Calculated properties

silicon carbide (space group P3m1, #156) was studied in PBEsol, where its DOS within ~0.2 eV of E_F equals 0.174 states/eV per atom.
Sr2NbSnO6 (space group P4/mmm, #123) (at 2 GPa) was studied in PBEsol, where its DOS within ~0.2 eV of E_F equals 0.330 states/eV per atom.
Within PBEsol, Cr3MnGaIn (space group P4mm) is found to have a DOS within ~0.2 eV of E_F of 0.840 states/eV per atom.
AgPbF6 (space group P-1, #2) was studied in WC (remark: doubtful: it relaxed to a cell whose proportions differ from the given one's by over 8%), where its DOS within ~0.2 eV of E_F equals 0.630 states/eV per atom.
Within r2SCAN, RuNiAl2 (space group Fm-3m, #225) is found to have a DOS within ~0.2 eV of E_F of 0.378 states/eV per atom, a mean Fermi velocity ⟨v_F⟩ of 4.436 10⁵ m/s, an isotropic shear modulus μ (Hill approximation) of 100.8 GPa, a Young's modulus (Voigt–Reuss–Hill average) of 258.7 GPa, a C11 of 291.6 GPa and a C12 of 152.6 GPa.
WZrS4 (space group P-6m2, #187) was studied in optB86b-vdW (remark: doubtful), where its DOS within ~0.2 eV of E_F equals 0.192 states/eV per atom.
Within PBE, niobium nitride (space group Fm-3m, #225) is found to have a DOS within ~0.2 eV of E_F of 0.475 states/eV per atom and a mean Fermi velocity ⟨v_F⟩ of 8.579 10⁵ m/s.
Within r2SCAN, TaPtS4 (space group P2/m) (at 0.5 GPa) is found to have a DOS within ~0.2 eV of E_F of 0.532 states/eV per atom.
Within PBEsol, FePtPdNi (space group P2/m, #10) (+4.5% uniaxial strain along [100], other dimensions held) is found to have a DOS within ~0.2 eV of E_F of 1.120 states/eV per atom, a mean Fermi velocity ⟨v_F⟩ of 2.912 10⁵ m/s, a spin polarization near E_F of -63.92 %, a largest atomic spin magnetic moment of 2.996 μB, a strain-induced change in total energy of 26.51 meV per atom and a uniaxial tensile stress (negative in compression) of 13.71 GPa.
Ba2ZrTiSe6 (space group P-3m1, #164) (at 3 GPa) was studied in PBEsol, where its DOS within ~0.2 eV of E_F equals 0.323 states/eV per atom.
Within LDA, YSbTeSe (space group R3m, #160) is found to have a DOS within ~0.2 eV of E_F of 0.477 states/eV per atom and a mean Fermi velocity ⟨v_F⟩ of 4.562 10⁵ m/s.
LiLa2ZnIn2 (space group P-6m2, #187) (on the lattice of LiGd2ZnIn2) was studied in PBE, where its DOS within ~0.2 eV of E_F equals 0.986 states/eV per atom.
Within LAK, GdCo5 (space group P6/mmm, #191) (-4.5% uniaxial strain along [0001], other dimensions held) is found to have a DOS within ~0.2 eV of E_F of 1.137 states/eV per atom, a spin polarization near E_F of -71.13 % and a largest atomic spin magnetic moment of 6.518 μB.
Within PBE+D4, Ga3AsSb2 (space group P3m1) (+2% biaxial strain in the (0001) plane) is found to have a DOS within ~0.2 eV of E_F of 0.041 states/eV per atom.
tungsten diarsenide (space group I4/mmm, #139) was studied in PBE, where its DOS within ~0.2 eV of E_F equals 0.713 states/eV per atom and its mean Fermi velocity ⟨v_F⟩ equals 5.184 10⁵ m/s.
Within PBEsol, PdNi2 (space group I4/mmm, #139) is found to have a DOS within ~0.2 eV of E_F of 1.613 states/eV per atom, a mean Fermi velocity ⟨v_F⟩ of 2.620 10⁵ m/s, a spin polarization near E_F of -76.67 %, a largest atomic spin magnetic moment of 0.720 μB, an intraband plasma frequency ω_p (isotropic average) of 6.560 eV and an ω_p (basal plane) of 6.732 eV.
Within r2SCAN, Ta3WC4 (space group C2/m) (+3% biaxial strain in the (001) plane) is found to have a DOS within ~0.2 eV of E_F of 0.369 states/eV per atom, a strain-induced change in total energy of 40.93 meV per atom and a mean biaxial stress (tension positive) of 18.90 GPa.
Within PBE, orthorhombic iridium monosilicide (+2.25% shear strain between [100] and [010]) is found to have a DOS within ~0.2 eV of E_F of 0.401 states/eV per atom, a strain-induced change in total energy of 2.158 meV per atom and a stress in shear of 2.124 GPa.
B20 cobalt monogermanide (space group P213, #198) was studied in PBEsol, where its DOS within ~0.2 eV of E_F equals 0.370 states/eV per atom and its largest atomic spin magnetic moment equals 0.000 μB.
Within LDA, Ti2CN (space group R-3m, #166) (on the lattice of Zr2CN) is found to have a DOS within ~0.2 eV of E_F of 0.474 states/eV per atom and a mean Fermi velocity ⟨v_F⟩ of 4.432 10⁵ m/s.
Within PBE, TaVO4 (space group Cmmm, #65) is found to have a DOS within ~0.2 eV of E_F of 0.517 states/eV per atom, a spin polarization near E_F of 94.60 % and a largest atomic spin magnetic moment of 1.755 μB.
Within PBE+SOC, rock-salt hafnium carbide is found to have a DOS within ~0.2 eV of E_F of 0.137 states/eV per atom, an isotropic shear modulus μ (Hill approximation) of 182.7 GPa, a Young's modulus (Voigt–Reuss–Hill average) of 435.2 GPa, a C11 of 501.3 GPa, a C12 of 101.9 GPa and a C44 of 172.1 GPa. When it is measured, the shear modulus is 193 GPa (B1 NaCl), the Young's modulus is 461 GPa (room-temperature experiment of Brown et al. 1966), the C11 is 500 GPa, the C12 is 114 GPa (B1 NaCl, 298 K) and the C44 is 180 GPa (B1 NaCl, 298 K).
L10 NiFe (space group P4/mmm) was studied in PBEsol, where its DOS within ~0.2 eV of E_F equals 0.627 states/eV per atom, its mean Fermi velocity ⟨v_F⟩ equals 4.597 10⁵ m/s, its spin polarization near E_F equals -33.98 %, its isotropic shear modulus μ (Hill approximation) equals 102.2 GPa, its Young's modulus (Voigt–Reuss–Hill average) equals 262.8 GPa and its C11 equals 380.4 GPa.
FePtNi2 (space group R-3m, #166) was studied in PBEsol, where its DOS within ~0.2 eV of E_F equals 1.059 states/eV per atom, its mean Fermi velocity ⟨v_F⟩ equals 3.275 10⁵ m/s, its spin polarization near E_F equals -65.91 % and its largest atomic spin magnetic moment equals 2.787 μB.